DFT results

Calculations on BiLi6KO6 in R-3m, No. 166 with DFT (r2SCAN) yield a cell parameter a of 8.401 Å and a c-axis lattice parameter of 7.282 Å. In the lab, it shows a = 8.416, c = 7.294 Å (experiment).
Calculations on a (100)-oriented surface of KGeNO in Pca21, No. 29 (11.5 Å slab) with hybrid DFT (HSE06) yield an ionization potential (IP) of 5.46 eV.
With hybrid DFT (HSE06), we obtain for the neutral Au vacancy (V_Au) in HfAu3NaTe4 in P-43m, No. 215 (36 atoms per supercell, pure elements as reference) (remark: doubtful: it includes the strain energy of another functional's geometry) a formation energy E_f of 0.94 eV.
Calculations on Rh8Pt in I4/mmm with TM yield a near-Fermi-level density of states (DOS, window half-width ≈ 0.2 eV) of 1.398 states/eV per atom.